[DFT-PBE] ScYGaN3 [P3m1]: elastic Debye temperature = 572.4 K
[DFT-PBEsol] wurtzite CdS [P63mc]: lattice constant a = 4.130 Å, lattice constant c = 6.721 Å, density = 4.832 g/cm³, mean distance to the nearest neighbour = 2.525 Å, shortest distance from S to its first shell of neighbours = 2.525 Å, longest distance from S to its first shell of neighbours = 2.530 Å; vs experimental value: a = 4.136, c = 6.714 Å (hexagonal, 300 K), density 4.82 g/cm³ (greenockite, hexagonal)
[WC] AlB2-type YB2: density of states within about 0.2 eV of the Fermi level = 0.324 states/eV per atom, mean Fermi velocity = 6.050 10⁵ m/s
[DFT-r2SCAN] MoGeC2 [R3m, #160], in the unit cell of MoSiC2: mean distance to the nearest neighbour = 1.946 Å, mean distance from the Ge site to its 4 nearest neighbours = 1.923 Å
[DFT-r2SCAN] CsCl-type YZn, +3% strain applied along the [001] axis: phonon-limited resistivity at 300 K = 42.8 μΩ cm; vs experimental value: unstrained YZn (β' (ordered beta-brass type), Pm-3m): resistivity 30 μΩ cm (single crystal, 298 K, approximate value)
[PET-OMat-S (machine-learned potential)] TaNbN [P3m1, #156] (remark: without LO-TO splitting): highest zone-center phonon frequency = 521 cm-1
[DFT-PBE] D022 TiAl3: volume = 15.9 Å³/atom
[bond-order (force field)] ZnTe [F-43m], +1% uniaxial strain along [111]: volume = 27.5 Å³/atom; vs experimental value: unstrained ZnTe (F-43m): volume 28.22 Å³/atom (diffraction)